DFT results

Calculations on MoO2Cl2/freestanding 1L-MoS2 with V_S in the top S plane at a concentration of 1 per 16 sites of that plane (molecularly adsorbed at 0.72 per nm²) with r2SCAN+rVV10 (remark: not checked against measurements; at best metastable, as a reacted form is lower in r2SCAN+rVV10) yield an adsorption energy (negative if bound) of -0.48 eV.
With optB88-vdW//r2SCAN+rVV10, we obtain for the reaction Ru(cymene)(chd) → C16H21Ru* + H* (by C-H scission; Ru(cymene)(chd) = (1,3-cyclohexadiene)(p-cymene)ruthenium) on Cu2O(100) model of the Cu native oxide, with 5.6 bridging OH sites per nm² (lateral cell area: 1.43 nm²) (remark: r2SCAN+rVV10 missed its lab check on barriers; a lower path may exist; crowded by its periodic images) an activation barrier (from the adsorbed state) of 1.61 eV.
Calculations on MoO3* dissociation to MoO2* + O* at the (110) surface of molybdenum with RPBE//rev-vdW-DF2 yield an activation barrier from the adsorbed reactant of 0.40 eV and an energy of the transition state relative to the gas-phase reactant of -4.08 eV.
Calculations on Pb_{Hf} in o-hafnium oxide (Pca21) with G0W0@r2SCAN + r2SCAN relaxation energies (remark: spin-orbit coupling matters here, and is left out; the host's gap may be too narrow; the carriers probably lie mostly on the host's atoms; not converged with the cell's size; not checked against measurements) yield a transition level above valence band (0/-2) of 2.99 eV.
With PBE0-D3(BJ), we obtain for gaseous [W(OMe)5]2 (remark: a ground state's spin is unsure) a dipole moment of 0.01 D, a HOMO energy of -4.75 eV, a theoretical HOMO-LUMO gap of 3.36 eV, a zero-point energy of 1108.6 kJ/mol, a standard entropy at 298 K of 904 J/(mol K) and a harmonic wavenumber of the strongest infrared band of 1111 cm-1.
Calculations on the gas-phase reaction TaH5 + H2O → TaH4(OH) + H2 with transition-state theory on ωB97M-V//PBE0-D3(BJ) (remark: not checked against measurements; the reactants first form a complex; the barrier from the reactants' complex may be much higher) yield a log10 of the rate per molecule in s⁻¹ under 100 Pa of the co-reactant (200 °C) of 6.8, a log10 of the rate per molecule in s⁻¹ under 100 Pa of the co-reactant (300 °C) of 6.1 and a log10 of the rate per molecule in s⁻¹ under 100 Pa of the co-reactant (400 °C) of 5.6.
Calculations on bis(cyclopentadienyl)ruthenium adsorbed on clean Pt(111) surface (lateral cell area: 1.07 nm²) with optB88-vdW//r2SCAN+rVV10 (remark: not checked against measurements; crowded by its periodic images; its electronic state is in doubt; the adsorbed molecule has a nearly broken bond) yield a molecular adsorption energy (negative if bound) of -1.82 eV.
Calculations on Si_{Ga} in CuAu-I GaAlAs2 (chemically ordered alloy, growth conditions giving the lowest formation energy, Δμ(Si) = 0 eV, Δμ(Ga) = -0.66 eV with respect to elemental Si and Ga) with r2SCAN with HSE06 band edges (remark: not checked against measurements) yield a formation energy with Fermi level at valence band top (charge +1) of -0.54 eV, a formation energy with Fermi level at valence band top (charge -1) of 3.28 eV and a formation energy with Fermi level in mid gap of 0.38 eV.
With rev-vdW-DF2//r2SCAN+rVV10, we obtain for the reaction O-H* + HfCl4 → O-HfCl3* + HCl on wurtzite CoO(0001) with 5.7 bridging OH per nm² (a model of cobalt's native oxide) (1.40 nm² cell) (remark: not checked against measurements; other bonds change too; this method nearly closes the oxide's gap) a reaction energy (from the separated reactants to the adsorbed products) of -1.81 eV, a reaction energy (from the separated reactants to the separated products) of -1.47 eV and a desorption energy of the gaseous product of 0.35 eV.
Calculations on Fe_{Si} in quartz (silica) (P3221) (charge 0, spin 2, about C2 symmetry, nucleus: O with 2 Si at 1.61 to 1.62 Å, 3.51 Å from the atom with the most spin, mean of 2 alike) with r2SCAN on HSE06 geometries yield a quadrupole coupling eQVzz/h of ¹⁷O of -5.25 MHz and a net spin on the atom (in its Voronoi cell) of 0.002 electrons.
Calculations on the gas-phase dissociation WO2H2 → WO2H + H with ωB97M-V//ωB97X-D3(BJ) (remark: not checked against measurements) yield a bond dissociation energy at 0 K of 3.44 eV.
With r2SCAN on r2SCAN+rVV10 geometries, we obtain for a surface Cu atom (bonded to 9 Cu, and to Si of the adsorbate; level with the adsorbate-free surface's top heavy atom; Cu-Cu 2.49 to 2.58 Å, Cu-adsorbate Si 2.83 Å) beside reacted SiHCl3 (split into Cl2HSi (on Cu) and Cl (on Cu)) on bare Cu(111) (coverage 1.14 per nm²) (remark: other products may be lower) a Bader charge of Cu (ground state) of 0.06 e and a Bader charge of Cu (with the core hole, counting its charge) of 0.56 e.
With CCSD(T)//ωB97X-D3(BJ), we obtain for the gas-phase dissociative electron attachment e⁻ + Pt(PMe3) → Pt⁻ + PMe3 (remark: not checked against measurements; includes a large, rough spin-orbit shift) a thermochemical threshold energy at 0 K of 1.22 eV.
Calculations on TaCp(CO)4 adsorbed on Al-terminated Al3Ta(110) precovered with 17.2 Al per nm² (simulation cell of 1.86 nm² in the surface plane) with rev-vdW-DF2 yield a shortest bond from adsorbate Ta to surface Al of 3.02 Å, a shortest bond from adsorbate C to surface Al of 2.04 Å, a shortest bond from adsorbate O to surface Al of 1.89 Å, a longest Ta-C bond length within the adsorbate of 2.54 Å, a longest C-C bond length within the adsorbate of 1.43 Å and a longest C-O bond length within the adsorbate of 1.54 Å.
Calculations on an interstitially incorporated O2 molecule in amorphous InGaZnO4 prepared by melt quenching at 3 K/ps (EF = E_CBM, with respect to O2(g), site bordering a void, geometry at charge 0: spin-triplet O2, both O atoms without metal bonds) with HISS (remark: a learned potential made the glass; not checked against measurements, and a related check on crystals missed; without dispersion; one site in one model) yield a formation energy (charge 0) of 1.25 eV, a formation energy (charge -1) of 0.00 eV and a formation energy (charge -2) of -0.82 eV.
With HSE06 on r2SCAN+rVV10 geometries, we obtain for HfO2:Ti (Pca2₁, Ti on 6.25% of cation sites) (film orientation (111), biaxial strain +3%, one Hf30Ti2O64 SQS, switching path: uniform, via tetragonal) a theoretical band gap (at the transition state) of 4.78 eV.
With r2SCAN+rVV10, we obtain for Al_3 adsorbed on 4H-SiC(0001) precovered with 1 ML of H (one atop each topmost Si) (energetically best arrangement flat on the substrate) (remark: the flat form isn't level) a shortest Al-Al distance within the cluster of 2.50 Å, a shortest distance to a surface H atom of 3.23 Å, a net Bader charge on the cluster of 0.06 e, a net Hirshfeld spin moment on the cluster of 0.9 μB and an adhesion energy against the free cluster frozen in this shape (positive if bound) of 0.24 eV.
With HSE, we obtain for Y2Au2In (P4/mbm) (relaxed using the r2SCAN functional) a product ρλ of resistivity and mean free path (constant mean free path, along a) of 28.8 ×10⁻¹⁶ Ω m², a product ρλ of resistivity and mean free path (constant mean free path, along c) of 9.11 ×10⁻¹⁶ Ω m² and a product ρλ of resistivity and mean free path (constant mean free path, from the conductivity's mean over directions) of 16.7 ×10⁻¹⁶ Ω m².
Calculations on the gas-phase reaction Ge(nPr)Cl3 → GeCl3 + nPr with ωB97M-V//PBE0-D3(BJ) yield a bond dissociation enthalpy at 298 K of 318.9 kJ/mol, a Gibbs energy of reaction at 298 K and 1 bar of 261 kJ/mol, a Gibbs energy of reaction at 500 K and 1 bar of 220 kJ/mol and a Gibbs energy of reaction at 700 K and 1 bar of 179 kJ/mol.
With r²SCAN, we obtain for Sc-doped β-Ga2O3 (C2/m, 4.17% of Ga sites substituted, 1.6×10²¹ cm⁻³) (ordered array of neutral impurities, 6 nearest-neighbor O, pure host's r2SCAN lattice, local symmetry Cs, spin-orbit coupling neglected) (remark: not checked against measurements) a band velocity relative to the undoped band's (corrected for the array's band folding, conduction band, at the level that one electron per dopant would reach) of 0.99, a spectral weight kept by the unfolded band (conduction band, at the level that one electron per dopant would reach) of 97 %, a share of the band on Sc (conduction band, at the level that one electron per dopant would reach) of 0.6 % and a share of the band on the replaced atom before doping (conduction band, at the level that one electron per dopant would reach) of 2.0 %.
When YIrSi (Pnma) is measured, a = 6.788, b = 4.183, c = 7.464 Å (Guinier powder X-ray diffraction, on the paper's own axes). With r²SCAN, we obtain for YIrSi (Pnma) (short axis b, intermediate axis a, long axis c) a lattice constant a of 6.855 Å, a lattice constant b of 4.221 Å and a lattice constant c of 7.427 Å.
Calculations on Pd on Zn's site in wurtzite ZnO (P63mc) with r2SCAN with HSE06 band edges (remark: such peaks were too low in GaN) yield an emission peak if radiative (hole capture at charge 0) of 0.77 eV.
With GGA-PBEsol, we obtain for perovskite SrTiO3 with 1 Ti replaced by Zr in a supercell of 4 formula units ((001) layer biaxially strained by -3%, P4 space group, pseudocubic a axis no longer than b) (remark: not checked against measurements; for one orientation of the dopants) a lattice constant a of 3.829 Å, a lattice constant b of 3.829 Å, a lattice constant c of 4.077 Å, a volume per formula unit of 59.77 Å³ and a mean bond angle at the anions that join octahedra of 165.8 degrees.
With ωB97M(2)//PBE0-D3(BJ), we obtain for the gas-phase reaction Ti(C5Me5)(NMe2)3 → Ti(C5Me5)H(NMe2)2 + MeN=CH2 (remark: not checked against measurements) an activation enthalpy at 298 K (one step) of 204.4 kJ/mol.